Simulation summary

With HSE12, we obtain for 1T-molybdenum ditelluride a calculated band gap of 0.00 eV. Experiment gives MoTe2 (2H, P63/mmc) a band gap of 1.0 eV (indirect, bulk).

With DFT (PBEsol), we obtain for Mo1 O8 V2 (space group Cmm2, orthorhombic) ((001)-plane biaxial strain: -2%) (remark: doubtful: two programs disagree under PBEsol) a volume of 13.1 Å³/atom. Experimentally, unstrained Mo1 O8 V2 (Cmm2) has a volume of 13.18 Å³/atom (diffraction).

Calculations on lutetium nitride (space group F-43m, cubic) with HSE06 hybrid DFT yield a calculated smallest direct gap of 3.436 eV. Experiment gives LuN (Fm-3m) a smallest direct gap of 1.55 eV (optical absorption edge).

Calculations on yttrium oxyselenide (space group P-3m1, trigonal) (-2% axial strain in the [11-20] direction) with r2SCAN meta-GGA (remark: without LO-TO splitting) yield a highest zone-center phonon frequency of 466 cm-1.

Calculations on Na2Hf3ZrN6 (space group Cm) with SOGGA (remark: doubtful) yield a hole mass (harmonic mean over directions) of 0.453 m_e.

Calculations on HfZr4TaN6 (space group P3m1) with r2SCAN meta-GGA yield a density of 9.564 g/cm³, a mean distance to the nearest neighbour of 2.256 Å, a lattice constant a of 3.135 Å, a lattice constant c of 16.49 Å and a mean distance from the Ta site to its 6 nearest neighbours of 2.229 Å.

Calculations on zinc-blende BeS (space group F-43m) (+0.75% biaxial strain in the (110) plane) with r2SCAN meta-GGA yield a density of 2.331 g/cm³, a mean distance to the nearest neighbour of 2.113 Å, a shortest distance from S to its first shell of neighbours of 2.113 Å, a longest distance from S to its first shell of neighbours of 2.123 Å and a strain normal to the (110) plane of -0.331 %. Experiment gives unstrained BeS (ZnS type, F-43m) a density of 2.36 g/cm³.

With DFT (PBEsol), we obtain for Cu1 Ru1 Sn1 Ti1 (space group I-4m2, tetragonal) a bulk modulus of 177 GPa.

With SevenNet-0 (machine-learned potential), we obtain for Au2 In1 Ni1 (space group I-4m2, tetragonal) a lowest optical phonon at the zone centre (negative if imaginary) of 64.62 cm⁻¹.

With PET-OMat-S+D3(BJ) (machine-learned potential), we obtain for CsKBr2 (space group Fm-3m) a volume of 35.9 Å³/atom.

With HSE06 hybrid DFT, we obtain for zinc germanium phosphide (space group P-4m2, tetragonal) a calculated smallest direct gap of 1.130 eV. In experiments on ZnGeP2 (chalcopyrite, I-42d), the smallest direct gap is 2.34 eV (298 K, at Gamma).

With DFT (PBEsol), we obtain for barium iron tantalate (space group Fm-3m, cubic) (remark: not the ground state) a net magnetic moment of 0.50 μB/atom.

Calculations on Ag2CuAl9 (space group P-3m1) with EAM (force field) yield a bulk modulus of 102 GPa.

With PET-OMAD-S (machine-learned potential), we obtain for Au1 Mg3 Pt2 (space group P4/mmm, tetragonal) a volume of 15.9 Å³/atom.

With HSE06 hybrid DFT, we obtain for Ga1 In1 P3 Sc1 (space group P63mc, hexagonal) a calculated band gap of 1.64 eV.

With vdW-DF-cx, we obtain for Cu1 P1 Sn1 Te1 (space group R3m, rhombohedral) a density of states within about 0.2 eV of the Fermi level of 0.252 states/eV per atom and a mean Fermi velocity of 4.192 10⁵ m/s.

Calculations on La1 Ni2 Ti1 Zn1 (space group I-4m2, tetragonal) with DFT (PBEsol) yield an elastic constant C33 of 145.1 GPa, an elastic constant C44 of 8.40 GPa, a Poisson's ratio (Hill average) of 0.431, a longitudinal speed of sound in a polycrystal of 4.189 km/s, a transverse speed of sound in a polycrystal of 1.457 km/s and an elastic Debye temperature of 192.5 K.

Calculations on K2 Pt1 Se2 (space group Immm, orthorhombic) with r2SCAN meta-GGA yield a static dielectric constant of 9.0.

Calculations on LaSiGe (space group P6/mmm) with HSE06 hybrid DFT (remark: doubtful: it includes the strain energy of another functional's geometry) yield a formation energy of -0.65 eV/atom.

With r2SCAN meta-GGA, we obtain for InGaY4N6 (space group Cm) a static dielectric constant of 22.2.

Calculations on Hg7 Se6 Te1 (space group R3m, rhombohedral) (at 2 GPa) with DFT (PBEsol) yield a lowest optical phonon at the zone centre (negative if imaginary) of 11.67 cm⁻¹.

Calculations on Bi1 Ca2 O6 Sc1 (space group R3, rhombohedral) with r²SCAN+D3(BJ)-ATM (remark: doubtful) yield a hole mass (harmonic mean over directions) of 2.930 m_e.

Calculations on Au2InAlS2Se2 (space group C2) (-3% biaxial strain in the (010) plane) with r2SCAN meta-GGA yield a lowest optical phonon at the zone centre (negative if imaginary) of 17.05 cm⁻¹, a mean electronic relative permittivity of 7.007 and a long-wavelength refractive index (mean over directions) of 2.647.

With HSE06 hybrid DFT, we obtain for Rh3CuAl2 (space group P4/mmm) a volume of 13.0 Å³/atom.